| crystal | symmetry | system | method | remark | result | lab value |
|---|---|---|---|---|---|---|
| Sr2UCdO6 | Fm-3m | - | PBE0-1/3 | - | calculated minimum direct energy gap 5.405 eV | - |
| copper tin telluride (Cu2SnTe3) | Imm2 | at 2 GPa | DFT-HSE06 | doubtful | calculated minimum direct energy gap 0.375 eV | - |
| Ga3Al2P2Sb3 | I-4m2 | +4.5% shear strain between [110] and [001] | DFT-r2SCAN | - | calculated minimum direct energy gap 0.471 eV | - |
| hafnium zirconium palladium sulfide (HfZrPdS6) | P1 | (010) plane strained biaxially by -2% | HSEsol | - | calculated minimum direct energy gap 1.381 eV | - |
| lutetium silver sulfide (LuAgS2) | I41md | - | HSEsol | - | calculated minimum direct energy gap 3.039 eV | - |
| C6H4N2Se | P21/c | at 1.5 GPa | HSE06+D3(BJ) | - | calculated minimum direct energy gap 4.196 eV | - |
| cesium magnesium bismuth chloride (CsMgBiCl6) | P312 | at 3 GPa | DFT (LDA) | - | calculated minimum direct energy gap 3.531 eV | - |
| beryllium mercury magnesium sulfide (BeHgMgS3) | Imm2 | - | DFT-HSE06 | - | calculated minimum direct energy gap 2.583 eV; median ħω of optical transitions 7.378 eV | - |
| AuCs5O2Te | P4/mmm | uniaxial [001] strain of -1.5% | ωB97X | - | calculated minimum direct energy gap 6.260 eV; median ħω of optical transitions 12.01 eV | - |
| Al3InPAs3 | Pmm2 | uniaxial [001] strain of -2.4%, laterally clamped | DFT-HSE06 | - | calculated minimum direct energy gap 1.945 eV; elastic strain energy 4.794 meV/atom; axial stress under uniaxial loading (tensile positive) -2.722 GPa | - |
| C10H6Cl2N2S2 | P-1 | at 3 GPa | optB88-vdW | - | calculated minimum direct energy gap 2.199 eV | - |
| cyclododecasulfur (sulphur) | - | at 6 GPa | optB88-vdW | - | calculated minimum direct energy gap 1.689 eV | - |
| potassium hydrogen difluoride | P63/mmc | with the lattice vectors of TlHF2 | Hartree-Fock | - | calculated minimum direct energy gap 16.07 eV | - |
| potassium indium bromide (K3In2Br5) | I4/mmm | (100) plane strained biaxially by -2.4% | vdW-DF-cx | - | calculated minimum direct energy gap 1.716 eV | - |
| wurtzite cadmium selenide | - | +2.25% [0001]/[11-20] shear strain | DFT-HSE06 | - | calculated minimum direct energy gap 1.503 eV; harmonic mean of the directional hole effective masses 0.300 mₑ; elastic strain energy 0.641 meV/atom; τ_shear 0.315 GPa | unstrained CdSe (P63mc): hole mass 0.6 m_e (density-of-states); unstrained CdSe (hexagonal, P63mc): band gap 1.74 eV |
| CsRbLi2Cd2Te4 | C222 | - | DFT (LDA) | - | calculated minimum direct energy gap 1.460 eV | - |
| Mg3Cd4S6Se | R3m | - | DFT-HSE06 | - | calculated minimum direct energy gap 2.610 eV | - |
| B3N2P | Fmm2 | at 3 GPa | PBE0 | - | calculated minimum direct energy gap 1.961 eV; median ħω of optical transitions 7.046 eV | - |
| Pb2SnSSe2 | P-3m1 | - | DFT-HSE06 | - | calculated minimum direct energy gap 0.440 eV | - |
| K4Ta3NbO12 | Im-3m | +2% biaxial strain in the (111) plane, other dimensions held | DFT (LDA) | - | calculated minimum direct energy gap 1.774 eV | - |
| perovskite rubidium calcium hydride | - | (001) plane strained biaxially by +2.4% | GW (G0W0@PBE) | - | calculated minimum direct energy gap 5.859 eV | - |
| C6H5I2N | P212121 | - | HSEsol+SOC | - | calculated minimum direct energy gap 3.737 eV | - |
| Na-Li-Ac-Bi compound NaLi2AcBi2 | P-3m1 | with the lattice vectors of NaLi2AcSb2 | DFT-HSE06 | - | calculated minimum direct energy gap 1.320 eV | - |
| Zn6S3SeTe2 | Cm | - | DFT-HSE06 | - | calculated minimum direct energy gap 1.709 eV | - |
| MgPb3Sn2Se6 | P3m1 | - | DFT-HSE06 | - | calculated minimum direct energy gap 0.389 eV | - |
| calcium aluminum zirconium oxide (CaAl2ZrO6) | P4/mmm | - | mBJ | - | calculated minimum direct energy gap 3.306 eV | - |
| Zn3Mg3S5Se | P1 | uniaxial [100] strain of -2.4% | DFT-HSE06 | - | calculated minimum direct energy gap 3.645 eV; elastic strain energy 2.784 meV/atom; axial stress under uniaxial loading (tensile positive) -1.609 GPa | - |
| C16H4F6P2Se2 | P-1 | at 1.5 GPa | optB88-vdW | - | calculated minimum direct energy gap 1.512 eV | - |
| Ba3Mg2Cu2Bi4 | P-3m1 | - | B1WC | - | calculated minimum direct energy gap 0.627 eV | - |
| Mg2SO4 | P2/c | - | DFT (LDA) | - | calculated minimum direct energy gap 1.263 eV | - |
| carbon dioxide | P42/mnm | - | vdW-DF-cx | - | calculated minimum direct energy gap 6.979 eV | - |
| PbFCl-type lanthanum fluoride sulfide | - | (001) plane strained biaxially by +0.5% | mBJ | - | calculated minimum direct energy gap 2.433 eV | unstrained LaSF (P4/nmm): band gap 2.71 eV (powder, diffuse reflectance) |